Calculated properties

| compound | space group | case | functional | remark | result | experiment |
|---|---|---|---|---|---|---|
| Sc$_{2}$SbTe | P4/mmm, no. 123 | - | r²SCAN | - | E$_{f}$ -1.25 eV per atom | - |
| LaInAl | P6$_{3}$/mmc, no. 194 | - | optPBE-vdW | - | E$_{f}$ -0.48 eV per atom | - |
| half-Heusler NbFeBi | F-43m | - | revTPSS | - | E$_{f}$ 0.06 eV per atom | - |
| HfSe$_{3}$ | P2$_{1}$/m, no. 11 | -1% biaxial strain in the (001) plane | rVV10 | - | wavenumber of the lowest-lying optical phonon at the Brillouin zone centre (negative if imaginary) 41.15 cm^-1 | - |
| Li$_{3}$NbSe$_{3}$Te | R3m, no. 160 | - | PBEsol | - | wavenumber of the lowest-lying optical phonon at the Brillouin zone centre (negative if imaginary) 40.07 cm^-1; mean high-frequency relative permittivity 3.889; directionally averaged long-wavelength refractive index 1.972; signed birefringence (n$_{ε}$ − n$_{ω}$) 0.071 | - |
| CdHgS2 | P-4m2 | at 4 GPa | M06-HF | - | computed direct band gap 5.899 eV | - |
| Ta$_{2}$NbSiC$_{4}$ | P3m1, no. 156 | - | PBEsol | - | average DOS within approximately ±0.2 eV of the Fermi level 0.467 states/eV per atom; arithmetic mean of the Voigt and Reuss shear moduli 76.44 GPa; Young's modulus (Voigt–Reuss–Hill average) 204.9 GPa; second-order elastic constant C$_{11}$ 331.9 GPa; second-order elastic constant C$_{12}$ 135.2 GPa; second-order elastic constant C$_{13}$ 153.9 GPa | - |
| Hf$_{3}$Ru$_{2}$Ni | P4/mmm, no. 123 | - | PET-OMat-S (machine-learned potential) | - | bulk elastic modulus 176 GPa | - |
| In2Te2BrI | Cm | - | RS-DDH | - | computed energy gap 2.42 eV | - |
| β-LiAl | Fd$\bar{3}$m, no. 227 | +1.5% biaxial strain in the (110) plane | r²SCAN+D3(BJ)-ATM | - | average DOS within approximately ±0.2 eV of the Fermi level 0.152 states/eV per atom; average Fermi velocity 5.349 10⁵ m/s; isotropically averaged Drude plasma energy 2.611 eV; strain energy E$_{s}$ 2.889 meV atom⁻¹; average in-plane normal stress (+ tensile, − compressive) 1.926 GPa | - |
| Y$_{3}$Zr$_{3}$Sb$_{2}$As$_{4}$ | P$\bar{1}$, no. 2 | - | r²SCAN | - | E$_{f}$ -1.37 eV per atom | - |
| Cs$_{2}$CoCl$_{6}$ | Fm$\bar{3}$m, no. 225 | - | r²SCAN | - | mass density 3.357 g cm⁻³; average nearest-neighbour interatomic distance 2.550 Å; lattice parameter along the a axis 10.21 Å; average distance between each Cl atom and its closest neighbour 2.243 Å | - |
| Zn$_{4}$IrCu | I4/mmm, no. 139 | - | rev-vdW-DF2 | - | average volume per atom 16.6 Å³ per atom | - |
| CdMg$_{2}$S$_{2}$O | Cm, no. 8 | - | PBEsol | - | electron effective mass 0.21 m_0 | - |
| Cr5Pb | Cmmm | - | PBEsol+DMFT | - | computed energy gap 0.00 eV | - |
| SrPbSn2O6 | R3 | +0.8% uniaxial strain along [0001] | SevenNet-0 (machine-learned potential) | - | average volume per atom 15.7 Å³ per atom | - |
| V$_{3}$PtN | Pm$\bar{3}$m, no. 221 | - | vdW-DF3-opt2 | - | computed energy gap 0.00 eV | - |
| Ca$_{2}$Co$_{4}$B$_{4}$ON | Cmmm, no. 65 | +1.2% uniaxial strain along [100] | PBEsol | - | wavenumber of the lowest-lying optical phonon at the Brillouin zone centre (negative if imaginary) 168.6 cm^-1 | - |
| Al$_{2}$B$_{3}$N$_{5}$ | Imm2, no. 44 | +2% biaxial strain in the (001) plane, other dimensions held | TM | - | strain energy E$_{s}$ 11.45 meV atom⁻¹; average in-plane normal stress (+ tensile, − compressive) 12.15 GPa | - |
| Mg$_{2}$CdZnO$_{4}$ | I$\bar{4}$2m, no. 121 | - | PET-OMat-S (machine-learned potential) | without LO-TO splitting | top zone-centre optical mode 501 cm^-1 | - |
| SrMg$_{5}$N$_{2}$Sb$_{2}$ | I4/mmm, no. 139 | - | SCAN | - | computed energy gap 0.50 eV | - |
| NaCuHgSnSe4 | I-4 | - | HSE06 | - | computed energy gap 0.99 eV | - |
| LaGd$_{2}$Al$_{3}$Te$_{6}$ | P1, no. 1 | - | r²SCAN | - | average volume per atom 28.1 Å³ per atom | - |
| IrCuAl$_{2}$ | P$\bar{6}$m2, no. 187 | - | SOGGA11 | - | average volume per atom 14.5 Å³ per atom | - |
| Lu3GeSe2 | Immm | on the lattice of Sc3GeSe2 | r²SCAN | - | wavenumber of the lowest-lying optical phonon at the Brillouin zone centre (negative if imaginary) 77.52 cm^-1 | - |
| Ag$_{2}$CdGeS$_{3}$Se | Cm, no. 8 | - | HSE06 | - | E$_{f}$ -0.43 eV per atom | - |
| Au$_{2}$Ni$_{4}$In$_{2}$BC | I4/mmm, no. 139 | - | optB86b-vdW | doubtful: it includes the strain energy of another functional's geometry | E$_{f}$ 0.15 eV per atom | - |
| SnC | P3m1, no. 156 | +0.8% biaxial strain in the (0001) plane | MACE-MPA-0 (machine-learned potential) | - | average volume per atom 16.3 Å³ per atom | - |
| Rb$_{2}$CsKAg$_{4}$S$_{4}$ | C2/m, no. 12 | -1% biaxial strain in the (100) plane | CHGNet 0.3.0 (machine-learned potential) | - | average volume per atom 28.6 Å³ per atom | - |
| CsRbLi$_{3}$Br$_{5}$ | Cm, no. 8 | - | PET-OMat-S+D3(BJ) (machine-learned potential) | - | E$_{f}$ -1.88 eV per atom | - |
| In$_{3}$Ga$_{3}$As$_{2}$Sb$_{4}$ | P3m1, no. 156 | - | SevenNet-l3i5 (machine-learned potential) | - | bulk elastic modulus 37 GPa | - |
| wurtzite InAs | - | +2% uniaxial strain along [11-20], other dimensions held | HISS | - | computed energy gap 0.71 eV | InAs (wurtzite, P63mc): band gap = 0.48 eV (nanostructure, 10 K, polarized photocurrent spectroscopy) |